Calculated properties

Compound & Space group & experiment & Method & Result \\
\hline
triclinic Cu(NO$_3$)$_2$·6H$_2$O & P$\bar{1}$, no. 2 & volume = 8.55 Å³/atom (93 K, diffraction) & r²SCAN+U+rVV10 & volume per atom 8.2 Å3/atom \\
Y2PdPt5 & Pbam & - & r²SCAN & DOS at E$_F$ 0.61 per eV per atom \\
Mg4GeSi & R-3m & - & r²SCAN shifted to the HSE06 gap & refractive index in the long-wavelength limit 3.59; electronic dielectric constant 12.9; real part of the complex refractive index at 589 nm 4.59; long-wavelength refractive-index anisotropy 0.003; birefringence (λ = 589 nm) 0.003; photon energy at which the direct absorption coefficient reaches 1 μm⁻¹ 2.20 eV \\
triclinic C$_{20}$H$_{20}$N$_4$ & P$\bar{1}$, no. 2 & - & r²SCAN+rVV10 & CBM effective mass 3.80 m_e \\